Computed values

With r2SCAN+rVV10, we obtain for the (010) surface of MgPb₃S₃Se (Cm) (thickness t = 6.1 Å) a calculated smallest direct gap of 0.776 eV.

Calculations on the (100) surface of Br₄Cs₂Mg (I4/mmm) (thickness t = 10.7 Å) with DFT-LDA yield a calculated smallest direct gap of 3.856 eV.

With HSE, we obtain for the (11-20) surface of CsLuTe₂ (P6₃/mmc) (thickness t = 11.0 Å) a calculated smallest direct gap of 2.218 eV.

With GW (G0W0 from PBEsol), we obtain for F₆Tl₂Zr (P-3m1) a calculated smallest direct gap of 7.607 eV.

Calculations on the (010) surface of alpha-LiN₃ (thickness t = 8.2 Å) with optB86b-vdW yield a calculated smallest direct gap of 3.945 eV.

Calculations on the (010) surface of As₄Ga₄InP (Imm2) (thickness t = 4.0 Å) with HSE yield a calculated smallest direct gap of 2.072 eV.

Calculations on ZrO2 (C2/m) with HSE yield a calculated smallest direct gap of 6.162 eV. In experiments on ZrO2 (monoclinic, P21/c), the smallest direct gap is 5.3 eV (electron energy loss spectroscopy).

Calculations on Hf₂SSe₃ (Pmn2₁) with HISS yield a calculated smallest direct gap of 1.677 eV and a hole mass (harmonic mean over directions) of 0.304 m_e. In experiments on Hf2SSe3 (alloy, P-3m1), the band gap is 1.35 eV (300 K, optical absorption edge).

With HSE, we obtain for the (11-20) surface of HgMgS₄Zn₂ (R3m) (thickness t = 5.9 Å) a calculated smallest direct gap of 3.150 eV.

Calculations on the (100) surface of MgSiTe₄Tl₂ (I-42m) (thickness t = 16.7 Å) with GGA-PBEsol yield a calculated smallest direct gap of 0.718 eV.

With sX-LDA, we obtain for In2Al3P4Sb (R3m) a calculated smallest direct gap of 0.775 eV and a hole mass (harmonic mean over directions) of 0.275 m_e.

With GGA-PBEsol, we obtain for the (001) surface of B₂C₂Mg (Pnnm) (thickness t = 6.9 Å) a calculated smallest direct gap of 1.362 eV.

Calculations on a 2D sheet of Hf₂S₂Se₄Zr (C2/m) (2-layer-thick film) with vdW-DF-C09 yield a calculated smallest direct gap of 0.730 eV.

With HSE, we obtain for the (001) surface of PbTe₂ (Pa-3) (thickness t = 11.4 Å) a calculated smallest direct gap of 0.957 eV.

With GGA-PBEsol, we obtain for FrNbF6 (R-3) a calculated smallest direct gap of 5.700 eV.

Calculations on the (001) surface of IrAsTe (P21/c) (9.3 Å film) with DFT-LDA (remark: doubtful: the gap is so narrow that the bands may be crossed or inverted) yield a calculated smallest direct gap of 0.108 eV.